Calculated properties

Task: estimate the PBEsol result for Pb2SSe [No. 166] ((0001)-plane biaxial strain: +4.5%).
Answer: frequency of the lowest Γ-point optical mode (negative values denote imaginary frequencies) -36.50 1/cm

Task: estimate the SCAN result for In5Al2PAs6 [No. 44].
Answer: calculated smallest valence-to-conduction band gap at the same k-point 0.616 eV

Q: What does rigid-ion Morse (force field) give for ZrO2 [P42/nmc] (-0.8% biaxial strain in the (001) plane) (remark: doubtful)?
A: The mean atomic volume is 11 A^3/atom.
Experimentally, unstrained ZrO2 (P42/nmc) has a volume of 11.16 Å³/atom (diffraction).

Task: estimate the WC result for AgInSn2 [No. 164].
Answer: formation energy from the elements 0.1 eV per atom